Computed values

Compound	Symmetry	Case	Theory	Remark	Result	observed
Pd-Ag compound PdAg	Pm-3m	-	rSCAN	-	⟨v_F⟩ 5.576 10⁵ m/s	-
Cs2ZrCl6 (cesium zirconium chloride)	P-3m1	uniaxially strained by +1.5% along [1-100]	PET-OMAD-S (machine-learned potential)	-	volume per atom 30.3 Å³ per atom	unstrained Cs2ZrCl6 (Fm-3m): volume = 31.31 Å³/atom (diffraction)
CrMn2Si	Fm-3m	-	PBEsol	-	formation energy -0.40 eV atom⁻¹	-
Li2SnPbBr6 (lithium tin lead bromide)	Pm	-	GAM	doubtful: it includes the strain energy of another functional's geometry	LiSnBr3–LiPbBr3 mixing energy (P21/m endmembers as reference) 0.054 meV atom⁻¹	-